Hf2MgC (space group Cmcm); r2SCAN; DOS near E_F (about ±0.2 eV) 0.450 states/eV per atom
Sc6AlN7 (space group I4/mmm, No. 139), at 6 GPa; optB88-vdW; DOS near E_F (about ±0.4 eV) 0.029 states/eV per atom
ZnS (space group P6_3mc, No. 186); r2SCAN; electron effective mass m* 0.19 mₑ; vs experimental value: ZnS (phase not stated): electron mass = 0.28 m_e (300 K)
Ca2AlNbO6 (space group Fm-3m, No. 225); rSCAN; direction-averaged hole mass m_h (harmonic mean) 1.167 mₑ
Ba2UCrO6 (space group Fm-3m, No. 225); MACE-MPA-0 (machine-learned potential); average volume per atom 14.8 Å3/atom
Cs2HfBr5I (space group I4mm, No. 107); LDA (remark: doubtful: it includes the strain energy of another functional's geometry); formation energy per atom -1.92 eV per atom
Zn4SSe2Te (space group P-4m2, No. 115); MACE-MPA-0+D3(BJ) (machine-learned potential); C44 31.46 GPa; ν_VRH 0.337; polycrystalline longitudinal sound velocity 4.169 km s⁻¹; transverse elastic wave velocity in the polycrystal 2.066 km s⁻¹; θ_D^el 241.9 K
HgZn3S4 (space group R3m, No. 160); GAM; electron effective mass m* 0.16 mₑ
Mg2Mn2S3Se (space group R-3m); PBEsol (remark: not the ground state); DOS near E_F (about ±0.2 eV) 0.348 states/eV per atom; spin polarization ratio near the Fermi energy 36.74 %; maximum local spin moment 4.155 μ_B
K5AgO2Se (space group P4/mmm, No. 123), -2% uniaxial strain along [001]; HSE06; average volume per atom 28.5 Å3/atom
Zr4CuNi (space group I422, No. 97); r2SCAN; average volume per atom 18.6 Å3/atom
Ta4WMo3 (space group C2/m); MACE-MPA-0 (machine-learned potential); transverse elastic wave velocity in the polycrystal 2.357 km s⁻¹; θ_D^el 307.9 K
ZrCrNb2C4 (space group C2/m, No. 12); r2SCAN; DOS near E_F (about ±0.2 eV) 0.244 states/eV per atom; spin polarization ratio near the Fermi energy -22.11 %; maximum local spin moment 2.450 μ_B
Ru7PtNi2 (space group P3m1, No. 156); PBEsol; DOS near E_F (about ±0.2 eV) 1.062 states/eV per atom
CuBiW2O8 (space group P1, No. 1), at 5 GPa; PET-MAD-S 1.6+D3(BJ) (machine-learned potential); average volume per atom 12.3 Å3/atom; vs experimental value: CuBiW2O8 (P1) at ambient pressure: volume = 13.12 Å³/atom (diffraction)
Ti2S3Te (space group P3m1), at 6 GPa; optB88-vdW; DOS near E_F (about ±0.2 eV) 0.364 states/eV per atom
PdPt3Ge8 (space group Pm-3m, No. 221); SevenNet-l3i5 (machine-learned potential); formation energy per atom -0.31 eV per atom
Fe6InSb (space group P4/mmm, No. 123), +2.4% biaxial strain in the (001) plane; PBEsol+DMFT; theoretical E_gap 0.00 eV
spinel CuCr2Te4, spins parallel; LDA; average volume per atom 23.0 Å3/atom
B2 NiAl (space group Pm-3m); CHGNet 0.3.0 (machine-learned potential); C44 49.87 GPa; ν_VRH 0.430; polycrystalline longitudinal sound velocity 5.668 km s⁻¹; transverse elastic wave velocity in the polycrystal 1.979 km s⁻¹; θ_D^el 292.4 K; vs experimental value: C44 = 112.1 GPa (single crystal), Poisson's ratio = 0.31 (CsCl type (B2))
Zr2PtNiSi4 (space group Cmc2_1, No. 36), +1.5% biaxial strain in the (001) plane; PBEsol; DOS near E_F (about ±0.4 eV) 0.498 states/eV per atom; strain energy 5.149 meV/atom; mean in-plane normal stress in the tension-positive convention 3.425 GPa
MgPb3Sn2S6 (space group P3m1, No. 156), -1.5% biaxial strain in the (0001) plane, other dimensions held; r2SCAN; mean nearest-neighbour (NN) spacing 2.842 Å; d_min(S–first shell) 2.685 Å; maximum distance from S to its first-shell neighbors 2.967 Å
InGa4N5 (space group Cm, No. 8); revPBE0; theoretical minimum vertical band gap 2.953 eV; vs experimental value: InGa4N5 (alloy, P63mc): band gap = 2.66 eV (film, 45 nm, band-edge photoluminescence peak)
Ta4Mo (space group R-3m); PET-OMat-S (machine-learned potential); C44 51.18 GPa; ν_VRH 0.390; polycrystalline longitudinal sound velocity 4.117 km s⁻¹; transverse elastic wave velocity in the polycrystal 1.750 km s⁻¹; θ_D^el 226.0 K
β-MoB2; WC; theoretical E_gap 0.00 eV; vs experimental value: MoB2 (phase not stated): band gap = 0 eV (a metal, no gap)
ScZnBi (space group I4/mmm, No. 139), on the lattice of TiZnBi; r2SCAN; DOS near E_F (about ±0.2 eV) 0.657 states/eV per atom
TaCrAl6 (space group P4/mmm, No. 123); PET-OMat-S (machine-learned potential); Voigt–Reuss–Hill shear modulus 83.83 GPa; VRH Young's modulus 204.3 GPa; C11 203.5 GPa; C12 95.36 GPa; C13 63.03 GPa; C33 239.7 GPa
Sr3Ge2O7 (space group I4/mmm, No. 139); rigid-ion Morse (force field); θ_D^el 507.7 K
MgTiCdGa (space group Pmmm, No. 47); HSE06; DOS near E_F (about ±0.2 eV) 0.310 states/eV per atom; average band velocity magnitude at E_F 6.285 10⁵ m/s
Na2PuCl6 (space group C2/m, No. 12); HSE06; magnetization M 0.44 μB/atom
LuZrFeGe2 (space group C2/m, No. 12); MACE-MPA-0 (machine-learned potential); formation energy per atom -0.66 eV per atom
Zn2AgGaSe4 (space group Amm2, No. 38); r2SCAN; theoretical E_gap 0.00 eV